First-principles data

With DFT-HSE06, we obtain for Gd2 O7 Si2 (space group C2/m) a largest spin moment on one atom of 6.933 μB.

Calculations on the Ta-Pt compound TaPt (space group Pmma) with DFT-PBEsol (remark: without LO-TO splitting) yield a highest zone-center phonon of 181 cm-1.

Calculations on hafnium zirconium rhodium antimonide (HfZrRh2Sb2) (space group R3m) with DFT-PBEsol yield a formation energy of -1.00 eV/atom.

Calculations on Nb2Ru6B (space group Fm-3m) with DFT-HSE06 yield a volume of 13.5 Å³/atom.

Calculations on the Y-Sc-Cu-Ga compound YScCu2Ga2 (space group P-3m1) (at p = 9 GPa) with DFT-PBEsol yield a lowest optical phonon at the zone centre (negative if imaginary) of 94.99 cm⁻¹.

Calculations on Ga2LuAlS6 (space group R3) with DFT-PBEsol yield an elastic Debye temperature of 314.3 K.

Calculations on NaIn2GaI4 (space group P2/m) (-0.75% uniaxial strain along [001]) with rev-vdW-DF2 yield a volume of 38.5 Å³/atom.

With DFT-HSE06, we obtain for LiCd2InSe4 (space group I-42m) a volume of 27.7 Å³/atom.

With r2SCAN+rVV10, we obtain for Ca2AlTaO6 (space group Fm-3m) a theoretical band gap of 4.15 eV.

Calculations on the Lu-Ni-Zn compound Lu2NiZn (space group Fm-3m) with SOGGA (remark: without LO-TO splitting) yield a highest zone-center phonon of 161 cm-1.

Calculations on lanthanum silver gold silicide (La2Ag3AuSi4) (space group C222) (at p = 3 GPa) with DFT-PBEsol yield a theoretical band gap of 0.00 eV.

Calculations on As1 Ga4 In2 N1 P4 (space group P1) with DFT-r2SCAN yield a volume of 20.5 Å³/atom.

With DFT (LDA), we obtain for the Ti-Pt-In compound TiPt2In (space group Fm-3m) a volume of 15.9 Å³/atom.

Calculations on the Au-Ag-Cu compound Au2AgCu (space group Immm) with DFT-HSE06 yield a density of states within about 0.2 eV of the Fermi level of 0.198 states/eV per atom and a mean Fermi velocity of 14.05 10⁵ m/s.

Calculations on magnesium vanadium oxide (MgVO3) (space group Cmcm) (ε_biax = +0.8% in the (100) plane) with HISS yield a theoretical band gap of 5.38 eV.

With vdW-DF3-opt2, we obtain for c-BAs a theoretical band gap of 1.19 eV. Measurements on it find a band gap of 1.82 eV (cubic (zinc blende), single crystal, 300 K, UV-visible absorption).

With PET-MAD-S 1.6+D3(BJ) (machine-learned potential), we obtain for Au2 Br1 I1 (space group P-421m) a formation energy of -0.24 eV/atom.

With DFT (LDA), we obtain for Au4 Ba2 Ga1 In2 Zn1 (space group C222) a density of states within about 0.2 eV of the Fermi level of 0.567 states/eV per atom.

Calculations on the Mg-Ti-Ir-Tl compound MgTiIrTl (space group F-43m) with DFT (LDA) yield a hole mass (harmonic mean over directions) of 0.623 m_e, a shear modulus (Hill average) of 18.58 GPa, a Young's modulus (Hill average) of 53.59 GPa, an elastic constant C11 of 156.5 GPa and an elastic constant C12 of 152.8 GPa.

Calculations on scandium ruthenium phosphide (ScRu6P4) (space group P-6m2) with MS-B86bl yield a volume of 13.6 Å³/atom.

With HSE12s, we obtain for Rb2AgRhH6 (space group P-3m1) a theoretical smallest direct gap of 3.441 eV.

With DFT-PBEsol, we obtain for Si2Ge3C (space group Imm2) a formation energy of 0.30 eV/atom.

Calculations on PtS (space group P42/mmc) (-0.8% biaxial strain in the (110) plane) with M08-HX yield a theoretical smallest direct gap of 4.704 eV. Experiment gives unstrained PtS (P42/mmc) an optical gap of 0.8 eV (298 K).

Calculations on CaCoMnGe2 (space group I-4m2) (+1% biaxial strain in the (001) plane) with DFT (LDA) yield a magnetic moment of 0.42 μB/atom.

With DFT-r2SCAN, we obtain for Hf1 O4 Si1 (space group I41/amd) a lattice constant a of 6.582 Å, a lattice constant c of 5.972 Å, a density of 6.947 g/cm³, a mean distance to the nearest neighbour of 1.705 Å, a shortest distance from Hf to its first shell of neighbours of 2.117 Å and a longest distance from Hf to its first shell of neighbours of 2.264 Å. In the lab, it shows a = 6.58, c = 5.98 Å (hafnon, zircon type, X-ray diffraction) and a density of 6.97 g/cm³ (zircon type (hafnon), synthetic).

With DFT-r2SCAN, we obtain for lithium lutetium scandium sulfide (Li3Lu2ScS6) (space group P-31m) an electron effective mass of 0.64 m_e.

Calculations on Ge1 Si2 (space group P3m1) (+1.2% axial strain in the [0001] direction) with PBEsol on HSE06 bands with spin–orbit coupling (remark: doubtful) yield an electron mobility at 300 K (mean over directions) of 1019 cm²/(V s), an electron mobility at 300 K (along the stress) of 1128 cm²/(V s), an electron mobility at 300 K (across the stress, on average) of 964.4 cm²/(V s), a hole mobility at 300 K (mean over directions) of 2219 cm²/(V s) and a hole mobility at 300 K (across the stress, on average) of 2955 cm²/(V s).

Calculations on Mg2ZrLi (space group P4/mmm) with DFT-r2SCAN yield a formation energy of 0.01 eV/atom.

With DFT-r2SCAN, we obtain for lithium beryllium tin selenide (Li2BeSnSe4) (space group I-4) (remark: without LO-TO splitting) a highest zone-center phonon of 464 cm-1.

Calculations on Al1 Ga3 P2 Sb2 (space group P3m1) with SevenNet-0 (machine-learned potential) yield a shear modulus (Hill average) of 18.51 GPa, a Young's modulus (Hill average) of 49.54 GPa, an elastic constant C11 of 78.83 GPa, an elastic constant C12 of 37.99 GPa, an elastic constant C13 of 33.34 GPa and an elastic constant C33 of 91.87 GPa.

With DFT-r2SCAN, we obtain for As3 In4 P1 (space group P3m1) (remark: without LO-TO splitting) a highest zone-center phonon of 314 cm-1.

Calculations on Sb3 Se2 (space group R-3m) (ε_biax = -1.2% in the (0001) plane) with DFT-HSE06 yield a volume of 27.6 Å³/atom.